| Formula | Space group | measured | Theory | Result |
|---|---|---|---|---|
| KAuTe | P63/mmc | - | HSEsol | magnetic moment 0.00 μB/atom |
| Ra2GdWO6 | Cmc21 | - | r²SCAN+U | enthalpy of formation -3.00 eV per atom |
| lanthanum oxyselenide | P-3m1 | - | r2SCAN | enthalpy of formation -3.41 eV per atom |
| CuHgSI | Pna21 | CuHgSI (orthorhombic, low-temperature): density = 6.71 g/cm³ | r²SCAN+rVV10 | ρ 6.81 g/cm3; energy above the convex hull of competing phases 15 meV/atom; cohesive energy 2.62 eV per atom |
| Eu2Lu4Zn3Al3 | I4/mmm | - | r2SCAN | K0 57 GPa |
| CsMnF4 | P-62m | - | r²SCAN+U | ρ 4.18 g/cm3 |
| silver indium diselenide | Pna21 | - | r²SCAN+rVV10 | elastic shear modulus 12 GPa; Young modulus 34 GPa |
| MgGa2 | P63/mmc | - | r2SCAN | ρ 4.94 g/cm3; energy above the convex hull of competing phases -4 meV/atom; cohesive energy 2.61 eV per atom; density of states at the Fermi level 0.23 per eV per atom |
| Ba2HgTl3 | P3m1 | - | r2SCAN | calculated band gap Eg 0.00 eV |
| K3BP2 | C2/c | volume = 29.20 Å³/atom (diffraction) | r2SCAN | mean atomic volume 30.4 Å3/atom |
| SrPd3H | P4mm | - | r2SCAN | ρ 8.90 g/cm3; energy above the convex hull of competing phases 89 meV/atom; cohesive energy 3.69 eV per atom; density of states at the Fermi level 0.22 per eV per atom |
| Sr2CoO3F | P4/nmm | - | PBE | magnetic moment 0.00 μB/atom |
| TiFe5 | F-43m | - | r2SCAN | magnetic moment 1.93 μB/atom |
| Mn3Rh | C2221 | - | r2SCAN | magnetic moment 0.00 μB/atom |
| RbLiSiF6 | P312 | - | r2SCAN | mean atomic volume 14.6 Å3/atom |
| Pt3B | Imma | - | r2SCAN | enthalpy of formation -0.20 eV per atom |
| NaAg4Mn2Cl12 | P2/m | - | r²SCAN+U+rVV10 | mean atomic volume 24.0 Å3/atom |
| BaCaBe4N4 | I422 | - | r²SCAN+rVV10 | magnetic moment 0.00 μB/atom |
| Sc4SiTe2 | I4/mcm | - | PBE | largest atomic magnetic moment 0.25 Bohr magnetons; net magnetization 0.13 T; magnitude of the spin polarisation P at the Fermi energy 26 %; FM stabilisation energy against the most favourable competing order 5 meV per magnetic atom |
| Zn4ThN4 | P-3m1 | - | HSE06 | calculated band gap Eg 0.43 eV |
| CaRhAs | Pnma | - | r2SCAN | mean atomic volume 18.7 Å3/atom |
| LaRuSn | P4/nmm | - | r2SCAN | ρ 7.84 g/cm3; energy above the convex hull of competing phases 31 meV/atom; cohesive energy 5.09 eV per atom; density of states at the Fermi level 1.11 per eV per atom |
| CrTiS2 | P21/m | - | r2SCAN | magnetic moment 0.00 μB/atom |
| Mn4Ir6P | I4/mmm | - | r2SCAN | mean atomic volume 13.9 Å3/atom |